Simulation summary

NiAs-type VP (P63/mmc) by rVV10 => calculated energy gap 0.0 eV
trigonal CuAl2 (10-10) (#164), thickness t = 10.0 Å by PBEsol => calculated energy gap 0.0 eV [measured: bulk CuAl2 (CuAl2 type, I4/mcm): band gap 0 eV (a metal, no gap)]
monoclinic W2SSe2Te (#8), free-standing 2D crystal, 2-layer by r2SCAN+D3(BJ) => calculated energy gap 0.8 eV
rhombohedral GaInAl2O6 (#146) by PBEsol => calculated energy gap 3.0 eV
xenotime YPO4 (I41/amd) by PBEsol => calculated energy gap 6.0 eV [measured: optical gap 8.55 eV (powder, 7 K, exciton peak in VUV luminescence excitation spectrum)]
2H-WSSe by HSE06 => calculated energy gap 1.5 eV [measured: WSSe (P3m1): optical gap 1.89 eV (film, 1 layer, 4 K, reflectance contrast and photoluminescence)]
orthorhombic TaCrO4 (100) (#65), thickness t = 6.5 Å by PBEsol => calculated energy gap 0.0 eV [measured: bulk TaCrO4 (alloy, P42/mnm): band gap 2.82 eV (UV-vis diffuse reflectance)]
cubic InSc3N4 (#221) by PBEsol => calculated energy gap 0.4 eV
Cu4Ni, (001)-oriented slab, roughly 11 Å in thickness, a {311} face of the cubic parent, outermost copper substituted with silver by WC => calculated energy gap 0.0 eV
rhombohedral Pb2SSe (11-20) (#166), thickness t = 8.5 Å by HSE06@PBE => calculated energy gap 1.7 eV [measured: bulk PbS0.5Se0.5 (alloy, Fm-3m): band gap 0.33 eV (300 K)]
monoclinic HgCd2Mg2SSe4 (#6) by HSE06 => calculated energy gap 1.4 eV
trigonal GaInP2 (11-20) (#156), thickness t = 4.0 Å by HSE06@PBE => calculated energy gap 2.6 eV [measured: bulk GaInP2 (alloy, F-43m): band gap 1.9 eV (295 K)]
orthorhombic TiGeO4 (100) (#31), thickness t = 4.4 Å by PBE => calculated energy gap 1.0 eV
monoclinic MoW3Te4Se4 (#6) by HSE06 => calculated energy gap 0.0 eV
α-GeTe (11-20), thickness t = 12.7 Å by PBE0@PBE => calculated energy gap 1.6 eV [measured: bulk GeTe (R3m): optical gap 0.8 eV (crystalline, approximate absorption edge, probably Burstein-shifted above the true gap)]
trigonal TiAsCl (#156), free-standing 2D crystal, thickness 1 layer by PBEsol => calculated energy gap 0.5 eV